DFT results

With PBEsol, we obtain for GaIn$_2$P$_3$ (space group I$\bar{4}$m2) a lowest optical phonon at the zone centre (negative if imaginary) of 61.57 cm⁻¹, a mean lattice thermal conductivity at 300 K of 36.82 W/(m K), a lattice thermal conductivity across the c axis at 300 K of 41.59 W/(m K) and a mean lattice thermal conductivity at 300 K with a single isotope of each element of 37.67 W/(m K).

Calculations on zinc-blende ZnSe (space group F$\bar{4}$3m) with PBEsol yield a lattice constant a of 5.630 Å, a density of 5.374 g/cm³ and a mean distance to the nearest neighbour of 2.438 Å. In experiments on it, a = 5.671 Å (cubic) and the density is 5.26 g/cm³ (cubic).

With r2SCAN, we obtain for fcc Ca (space group Fm-3m) (at 1 GPa) a volume of 41.0 Å³ per atom. Measurements on Ca (Fm-3m) at ambient pressure find a volume of 43.93 Å³/atom (298 K, diffraction).

Calculations on dolomite-type Cd$_{0.5}$Mg$_{0.5}$CO$_3$ with PBEsol yield a volume of 10.3 Å³ per atom. When it is measured, the volume is 10.30 Å³/atom (diffraction).

With PET-OMAD-S (machine-learned potential), we obtain for In$_2$AlAs$_3$ (space group I$\bar{4}$m2) a volume of 26.3 Å³ per atom.

With PBEsol, we obtain for fluorite CaF$_2$ (at 4 gigapascals) a shear modulus (Hill average) of 46.03 GPa, a Young's modulus (Hill average) of 120.4 GPa, an elastic constant C11 of 188.2 GPa, an elastic constant C12 of 62.98 GPa and an elastic constant C44 of 37.40 GPa. When CaF2 (Fm-3m) at ambient pressure is measured, the Young's modulus is 96.5 GPa (single crystal), the C12 is 44.8 GPa (single crystal) and the C44 is 33.9 GPa (293 K). When CaF2 (cubic, Fm-3m) at ambient pressure is measured, the C11 is 164.4 GPa (single crystal, 298 K). When CaF2 (fluorite, Fm-3m) at ambient pressure is measured, the shear modulus is 44.4 GPa.

Calculations on CaZn$_2$As$_2$ (space group P$\bar{3}$m1) (at 4 gigapascals) with PBEsol (remark: doubtful) yield a mean electron mass of 0.29 electron masses.

With PBEsol, we obtain for ordered AlSb$_{0.25}$P$_{0.75}$ (space group P$\bar{4}$3m) an energy of formation of -0.40 eV per atom.